Simulation summary

formula	symmetry	system	functional	remark	electron affinity χ [eV]	lab value
K2NiF4-type SnBa$_2$O$_4$	-	(100) face, d$_{slab}$ = 10.4 Å	r²SCAN	-	1.8	-
In2GaPSb2	I-4m2	(100) surface, 6.6 Å film	HSE06	-	4.3	-
CdHgS2	P3m1	(11-20) surface, 8.3 Å film	PBEsol	-	4.5	-
Sb$_2$OS$_2$	Cmc2$_1$	(100) face, d$_{slab}$ = 5.8 Å	TASK	doubtful: the cells may differ in a second way, such as a distortion that only some of them made, so their differences needn't come from the stated change	3.9	-
MgCdZnTe3	Cm	(010) surface, 4.5 Å film	HSE06	-	2.9	-
Zn$_2$Hg$_3$Te$_5$	C2	(100) face, d$_{slab}$ = 5.0 Å	r²SCAN	-	3.3	-
La2LuScO6	P3m1	(11-20) surface, 5.6 Å film	PBEsol	-	1.4	-
AlCsSe$_2$	Ama2	(110) face, d$_{slab}$ = 11.0 Å	PBEsol	doubtful: the cells may differ in a second way, such as a distortion that only some of them made, so their differences needn't come from the stated change	2.8	-
Zn$_2$Cd$_3$S$_5$	Imm2	(100) face, d$_{slab}$ = 4.0 Å	HSE06	-	3.3	-
Al$_4$GaP$_2$As$_3$	Imm2	(100) face, d$_{slab}$ = 4.0 Å	HSE06	-	3.5	-
TlF	Pmmn	(010) surface, 4.4 Å film	r²SCAN	-	2.4	-
LaSeCl	Pnma	(100) face, d$_{slab}$ = 18.8 Å	LDA	-	4.9	-
BeCd2SeTe2	Imm2	(010) surface, 6.4 Å film	PBEsol	-	4.1	-
CsO$_3$Br	R3m	(11$\bar{2}$0) face, d$_{slab}$ = 6.4 Å	PBEsol	-	2.1	-
ZrSe$_2$	P$\bar{6}$m2	atomically thin sheet, 5 ML	r²SCAN+D3(BJ)	-	5.6	ZrSe2 (P-3m1): electron affinity = 5.02 eV ((001) face, photoemission threshold minus known band gap)
Zn$_2$BaSb$_2$	P$\bar{3}$m1	(11$\bar{2}$0) face, d$_{slab}$ = 4.5 Å	optB88-vdW	-	2.5	-
InRbPo	Cmcm	(001) face, d$_{slab}$ = 11.0 Å	PBEsol	-	2.9	-
Zn$_2$BeSe$_2$Te	P3m1	(11$\bar{2}$0) face, d$_{slab}$ = 8.0 Å	r²SCAN	-	3.3	-
Ba2Se3	P-1	(010) surface, 14.7 Å film	optB88-vdW	-	2.3	-
orthorhombic BeSiN2	Pna21	(010) surface, 11.5 Å film	PBEsol	-	3.1	-
NbTiO$_4$	I4$_1$md	(110) face, d$_{slab}$ = 9.4 Å	r²SCAN	-	4.6	-
Hg$_4$CdS$_2$Se$_3$	Imm2	(100) face, d$_{slab}$ = 8.5 Å	LDA	-	4.9	-
As$_2$OS$_2$	P1	atomically thin sheet, 1 layer thick	PBEsol+D3(BJ)	-	3.8	-
MoMg$_3$N$_4$	C2/m	(001) face, d$_{slab}$ = 12.1 Å	PBEsol	-	2.4	-
o-HfO$_2$	Pca2$_1$	(110) face, d$_{slab}$ = 3.6 Å	HISS	-	1.6	HfO2 (phase not stated): electron affinity = 2.5 eV
SnGe$_5$	P2$_1$/m	(001) face, 10.1 Å layer with hydrogen surface passivation	MS0	-	4.3	-
Zn$_2$CdPbSe$_4$	I$\bar{4}$	(100) face, d$_{slab}$ = 12.2 Å	vdW-DF2	doubtful: the cells may differ in a second way, such as a distortion that only some of them made, so their differences needn't come from the stated change	4.7	-
Li$_3$As	P6$_3$/mmc	(0001) face, d$_{slab}$ = 11.7 Å	rev-vdW-DF2	-	2.1	-
CaCl2-type PtO$_2$	-	(100) face, d$_{slab}$ = 13.4 Å	HSE06	-	7.0	-
NaLiSeO4	I-4	(100) surface, 13.2 Å film	PBEsol	-	3.8	-
SrLiP	P$\bar{6}$m2	(11$\bar{2}$0) face, d$_{slab}$ = 6.4 Å	r²SCAN+D4+SOC	-	2.8	-
Cd$_4$MgSe$_5$	I$\bar{4}$	(100) face, d$_{slab}$ = 14.4 Å	BEEF-vdW	-	5.1	-